Within r2SCAN+D3(BJ), LuAlBr4Cl2 (space group No. 5) is found to have a hole mass (harmonic mean over directions) of 1.683 m_e, a highest zone-centre vibration of the computed cell of 346.1 cm⁻¹ and an energy of mixing from LuAlCl6 and LuAlBr6 in the C2 structure of 0.848 meV/atom.
ordered Cs0.5Rb0.5Se (space group No. 26) was studied in r2SCAN+D3(BJ), where its mean electron effective mass equals 1.18 electron masses.
Within r²SCAN, Al3PBiSb (space group No. 156) is found to have a density of 4.520 g/cm³, a mean distance to the nearest neighbour of 2.545 Å, a lattice constant a of 4.242 Å, a lattice constant c of 20.87 Å and a mean distance from the Bi site to its 4 nearest neighbours of 2.683 Å.
Within HSE06+D3(BJ), GaBNAs (space group No. 187) (at 0.5 GPa) is found to have a calculated smallest direct gap of 0.572 eV.
SnTaGe2 (space group No. 26) was studied in r²SCAN, where its calculated band gap equals 0.00 eV.
Within GAM, In3AlP3Bi (space group Cm) is found to have a formation energy of 0.13 eV per atom.
SrLa2SnO6 (space group No. 148) was studied in WC, where its volume equals 15.7 Å³ per atom.
In the lab, In0.5Ga0.5N (alloy, wurtzite, P63mc) shows a band gap of 1.75 eV (film, 295 K, optical absorption). Within WC, ordered In0.5Ga0.5N (space group No. 166) is found to have a calculated smallest direct gap of 0.571 eV.
LaZnSi (space group No. 47) was studied in PET-MAD-S 1.6 (machine-learned potential), where its lowest optical phonon at the zone centre (negative if imaginary) equals 36.68 cm⁻¹.
Within HISS, Hf4PtAg (space group P4/mmm) is found to have a bulk modulus of 137 GPa.
Within HSE, MgCuPtAl (space group No. 216) is found to have a calculated band gap of 0.00 eV.
Within PET-OMat-S (machine-learned potential), B6P2AsSb3 (space group No. 156) is found to have a lowest optical phonon at the zone centre (negative if imaginary) of 65.30 cm⁻¹, a mean lattice thermal conductivity at 300 K of 103.4 W/(m K), a lattice thermal conductivity across the c axis at 300 K of 136.7 W/(m K), a lattice thermal conductivity along the c axis at 300 K of 36.70 W/(m K) and a mean lattice thermal conductivity at 300 K with a single isotope of each element of 120.0 W/(m K).
ordered In0.875Al0.125N (space group No. 156) was studied in GGA-PBEsol, where its volume equals 14.8 Å³ per atom.
In the lab, SnS (Pnma) at ambient pressure shows a volume of 24.54 Å³/atom (diffraction). alpha-tin monosulfide (at 1.5 GPa) was studied in PET-OMAD-S (machine-learned potential) (remark: doubtful: it relaxed to a cell whose proportions differ from the given one's by over 8%), where its volume equals 22.4 Å³ per atom.
Within GGA-PBEsol, Ga3AsBi2 (space group No. 36) (remark: metallic, and in good metals electrons carry most of the heat; the lattice part leaves out scattering by electrons, so may be too high) is found to have a lowest optical phonon at the zone centre (negative if imaginary) of 25.33 cm⁻¹, a mean lattice thermal conductivity at 300 K of 5.642 W/(m K) and a mean lattice thermal conductivity at 300 K with a single isotope of each element of 5.664 W/(m K).
Within HSE, LaAg4Si2 (space group I4/mmm) is found to have a calculated band gap of 0.00 eV.
Within TM, 4H-Ag (space group P63/mmc) is found to have a density of states within about 0.2 eV of the Fermi level of 0.276 states/eV per atom and a mean Fermi velocity of 13.40 10⁵ m/s.
FeRh2In (space group P4/mmm) (-1.5% uniaxial strain along [100]) was studied in HSE, where its volume equals 14.9 Å³ per atom.
Within PET-OMAD-S (machine-learned potential), Hg3ZnS2Se2 (space group No. 35) is found to have a lowest optical phonon at the zone centre (negative if imaginary) of 17.58 cm⁻¹.
Within WC, WPtAgAl (space group F-43m) is found to have a density of states within about 0.2 eV of the Fermi level of 1.231 states/eV per atom and a mean Fermi velocity of 1.872 10⁵ m/s.
Within GGA-PBEsol, TlIn3H4Te4 (space group P1) is found to have a hole mass (harmonic mean over directions) of 2.566 m_e.
calcium trisulfide (space group No. 41) ((001) biaxial strain, ε = -2.25%) was studied in r²SCAN, where its longest distance from S to its first shell of neighbours equals 2.072 Å and its strain normal to the (001) plane equals 2.591 %.
CsRbNa2Cd2O4 (space group Cm) was studied in r2SCAN+D3(BJ), where its calculated band gap equals 1.55 eV.
Within optPBE-vdW, ordered Mg0.75Cd0.25O (space group No. 44) is found to have a mean electron effective mass of 0.30 electron masses.